First-principles data

hafnium zirconium titanium oxide HfZrTi2O8 (space group P21), SL with (m, n) = (2, 2) / hybrid DFT (HSE06) / computed band gap: 4.39 eV
Ni3Sn2Sb2 (space group Cm) / DFT-LDA (remark: doubtful: it includes the strain energy of another functional's geometry) / ΔE_f: -0.26 eV atom⁻¹
lanthanum palladium germanide LaPd2Ge2 (space group I4/mmm) / DFT (PBEsol) / DOS within ~0.4 eV of E_F: 0.567 states/eV per atom
vanadium ditelluride, free-standing 2D crystal, 180°-twisted bilayer with Te in the hollow position / DFT (PBE) (remark: doubtful) / DOS within ~0.2 eV of E_F: 0.245 states/eV per atom / degree of spin polarisation around E_F: -32.24 %
intermetallic Co2PtCu (space group P2/m) / DFT (PBE) / DOS within ~0.4 eV of E_F: 1.168 states/eV per atom / degree of spin polarisation around E_F: -65.47 % / highest spin moment of any atom: 1.831 μB
Ga2SeS, free-standing 2D crystal / PBE+D3+SOC (remark: doubtful) / electron affinity χ: 3.65 eV
GaS, sheet, two layers, turned 180°, S over Ga / PBE+D4 / computed band gap: 2.11 eV
AlInNSb (space group P3m1) / DFT (PBE) / ΔE_f: 0.02 eV atom⁻¹
NaCl-type silver chloride / DFT (PBEsol) / maximum zone-centre vibrational frequency of the computational cell: 116.1 1/cm
HgCd3Se2Te2 (space group P3m1) / Stillinger-Weber (force field) / atomic volume: 30.7 Å³ per atom
ZrSSe, free-standing 2D crystal, 180°-twisted bilayer, S-on-Zr stacking / DFT (r2SCAN) (remark: doubtful) / electron affinity χ: 5.37 eV
Zn2SSe (space group P3m1) / DFT-LDA / hole conductivity effective mass (directional harmonic mean): 0.315 m_0
palladium nickel platinum germanide Pd2NiPtGe4 (space group Pm), SL with (m, n) = (1, 1) / DFT (PBEsol) / ΔE_f: -0.47 eV atom⁻¹
ZnCdTe2 (space group P3m1), 4 + 4 superlattice / Stillinger-Weber (force field) / atomic volume: 31.0 Å³ per atom
Al4NiRhRuCu (space group Pmm2), SL with (m, n) = (1, 1) / DFT-LDA / DOS within ~0.4 eV of E_F: 0.429 states/eV per atom
intermetallic Fe4MnPtPd2 (space group Pmmm), SL with (m, n) = (2, 2) / revPBE / net spin moment: 1.90 Bohr magnetons per atom
hafnium titanium chromium nitride Hf2TiCrN4 (space group P-3m1), SL with (m, n) = (2, 2) / DFT (PBE) / ΔE_f: -1.15 eV atom⁻¹
chalcopyrite AgAlS2 (space group I-42d) / DFT (PBE) / computed band gap: 1.93 eV [observed: band gap 3.13 eV (single crystal, room-temperature gap)]
KLaHfTiO6 (space group Pmm2), 2 + 2 superlattice / DFT (PBE) / electron effective mass: 1.08 m_0
InNb3 (space group Pm-3n) / DFT (PBE) (remark: doubtful: it includes the strain energy of another functional's geometry) / ΔE_f: 0.04 eV atom⁻¹
lead tin sulfide Pb5SnS6 (space group C2/m) / PET-OMat-S (machine-learned potential) / atomic volume: 26.7 Å³ per atom
Sb2SSeTe, free-standing 2D crystal, bilayer, 0° twist, Te atop S / PBEsol+D3(BJ) (remark: doubtful) / ionization energy: 5.74 eV
GaInSeTe, free-standing 2D crystal, 180°-twisted bilayer, Te-on-In stacking / DFT-LDA (remark: doubtful) / ionization energy: 5.66 eV
ZrSeTe, sheet, two layers, turned 180°, Te over Zr / HSEsol / computed smallest valence-to-conduction band gap at the same k-point: 0.970 eV
molybdenum disulfide, free-standing 2D crystal, 180°-twisted bilayer, S-on-Mo stacking / HSEsol / electron affinity χ: 4.10 eV
intermetallic Ca3La3Pb2 (space group R-3m), SL with (m, n) = (2, 2) / AM05 (remark: doubtful: it includes the strain energy of another functional's geometry) / ΔE_f: -0.36 eV atom⁻¹
silver indium telluride chalcopyrite / PET-OMat-S (machine-learned potential) / atomic volume: 35.1 Å³ per atom [observed: volume 33.02 Å³/atom (diffraction)]
ZrPtSi2 (space group Pmn21) / DFT (PBEsol) / a-axis lattice constant: 4.068 Å / cell length b: 5.748 Å / unit cell dimension c: 5.294 Å / crystal density: 9.190 g/cm3 / average nearest-neighbor distance ⟨d_NN⟩: 2.572 Å / average bond length from Pt to its 7 closest atoms: 2.566 Å
HfSeTe, free-standing 2D crystal / optB88-vdW / WF: 4.98 eV
IrPt2Cu3 (space group P3m1) / SevenNet-0 (machine-learned potential) / ΔE_f: -0.05 eV atom⁻¹
hafnium tin selenide HfSn3Se8 (space group R-3m) / DFT (r2SCAN) / ΔE_f: -0.66 eV atom⁻¹
InGaS2, sheet / MACE-MPA-0+D3(BJ) (machine-learned potential) / ΔE_f: -0.58 eV atom⁻¹